DFT results

Within GGA-PBE, Hf4Co7Ge6 in Im-3m (-3% biaxial strain in the (001) plane) is found to have a DOS within ~0.4 eV of E$_{F}$ of 0.463 states/eV per atom, an E(ε) − E(0) of 27.81 meV/atom and a mean biaxial stress (tension positive) of -10.88 GPa.

Within DFT-LDA, PbZrCO in P3m1 (remark: doubtful: the gap is so narrow that the bands may be inverted) is found to have an electron band mass of 0.62 m_0.

Within vdW-DF, cotunnite-type BaF$_{2}$ is found to have a minimum optical phonon frequency ω$_{min}$ at the Γ point (imaginary modes negative) of 44.04 cm⁻¹.

In experiments on InSe (R3m), the smallest direct gap is 1.35 eV (rhombohedral). γ-InSe in R3m was studied in PBE+D3, where its computed lowest direct bandgap equals 0.221 eV.

Co7Si4 in P-6m2 (spins ferromagnetic) was studied in WC, where its magnetic moment per atom equals 0.26 Bohr magnetons per atom.

Within r2SCAN meta-GGA, LiRuGa2 in Fm-3m is found to have a DOS within ~0.2 eV of E$_{F}$ of 0.391 states/eV per atom and an average electron speed at the Fermi level of 7.402 10⁵ m/s.

SnSSe in P21/m (+1.6% biaxial strain in the (100) plane, other dimensions held) was studied in PBE+D3(BJ), where its average distance from each atom to its closest neighbor equals 2.648 Å, its smallest first-neighbour distance of tin equals 2.604 Å and its maximum first-shell bond length around tin equals 2.736 Å.

Measurements on unstrained CdF2 (Fm-3m) find a volume of 13.03 Å³/atom (diffraction). fluorite CdF$_{2}$ in Fm-3m (under biaxial strain of +0.8% in the (111) plane) was studied in GGA-PBE, where its volume per atom equals 13.9 Å³ per atom.

the Ba-Mn-Bi compound BaMn$_{2}$Bi$_{2}$ in I4/mmm (cell parameters taken from BaMn$_{2}$Sb$_{2}$) was studied in SCAN, where its magnetic moment per atom equals 1.65 Bohr magnetons per atom.

Within r2SCAN meta-GGA, a 2D form of SnAsSe$_{3}$ (uniaxially strained in-plane by +4.8%, normal to a shortest lattice vector, remaining dimensions unchanged) is found to have an E$_{vac}$ − E$_{CBM}$ of 4.75 eV.

Within GFN1-xTB (tight binding), Ga$_{5}$AlAs$_{6}$ (gallium aluminum arsenide) in R3 is found to have a minimum optical phonon frequency ω$_{min}$ at the Γ point (imaginary modes negative) of 45.89 cm⁻¹.

Tl$_{3}$BiSe$_{3}$ (thallium bismuth selenide) in R3m was studied in HSE06@PBE, where its computed band gap E$_{g}$ equals 1.44 eV.